{"compound": "Mg2Si", "space_group": "Fm-3m, cubic", "system": "neutral silicon on the magnesium site, 24 atoms/cell", "method": "HSE06", "remark": "doubtful: the moment doesn't fit the electron count, so bands are partly filled on this k-mesh", "theoretical E_LUMO − E_HOMO [eV]": 0.000, "total spin magnetic moment of the cell [μB]": 0.750, "maximum atom-resolved spin moment [μB]": 0.040}
{"compound": "(1 1 0) InN2Sc surface", "space_group": "P4/mmm, tetragonal", "system": "t_film = 9.1 Å", "method": "PBEsol", "IP [eV]": 3.87}
{"compound": "B2 CuY", "method": "LDA", "electronic density of states near the Fermi level (within about 0.2 eV) [states/eV per atom]": 0.586, "mean carrier speed at the Fermi energy [10⁵ m/s]": 5.806}
{"compound": "orthorhombic NiSi", "space_group": "Pnma, orthorhombic", "method": "PBEsol", "unit-cell parameter a [angstrom]": 5.116, "unit-cell parameter b [angstrom]": 3.353, "unit cell dimension c [angstrom]": 5.506, "theoretical density [g/cm3]": 6.102, "mean distance to the closest neighbouring atom [angstrom]": 2.265, "closest atom–atom distance [angstrom]": 2.265, "experiment": "a = 5.186, b = 3.331 Å (orthorhombic Pnma, Pnma setting, powder XRD, on the paper's own axes), density = 5.86 g/cm³ (B31 (MnP type))"}
{"compound": "(1 1 0) AsGa surface", "system": "t_film = 16.0 Å", "method": "HSE06@PBE", "electron affinity (EA) [eV]": 3.77, "experiment": "electron affinity = 4.07 eV (single crystal, (110) face, photoelectric threshold minus gap)"}
{"compound": "In3Al3Sb3PAs2", "space_group": "Cm", "method": "PBEsol", "average distance between P and its 4 nearest neighbours [angstrom]": 2.484, "average distance between Sb and its 4 nearest neighbours [angstrom]": 2.724}
{"compound": "(11-20) hexagonal B2Ti surface", "system": "t_film = 9.1 Å", "method": "PBEsol", "mean distance to the closest neighbouring atom [angstrom]": 1.925, "vertical distance between the film's topmost and bottommost nuclei [angstrom]": 7.562, "closest atom–atom distance [angstrom]": 1.692}
{"compound": "C15 Ir2La", "system": "copper replacing iridium, 25% Cu doping", "method": "SCAN", "electronic density of states near the Fermi level (within about 0.4 eV) [states/eV per atom]": 0.693}
{"compound": "AuPb4Rh", "space_group": "I422, tetragonal", "method": "LDA", "mean atomic volume [Å3/atom]": 23.1}
{"compound": "Li4CuCoO4", "space_group": "P2/m", "method": "PBE+U", "maximum atom-resolved spin moment [μB]": 0.880}
{"compound": "C6Si5Sn", "space_group": "Pm, monoclinic", "method": "PET-MAD-S 1.6 (machine-learned potential)", "mean atomic volume [Å3/atom]": 11.2}
{"compound": "Al2Ga3P5", "space_group": "Cm, monoclinic", "system": "neutral phosphorus on the gallium site (site 2 of 3), 30-atom supercell, referenced to the pure elements", "method": "PET-OMat-S (machine-learned potential)", "formation enthalpy [eV]": 2.60}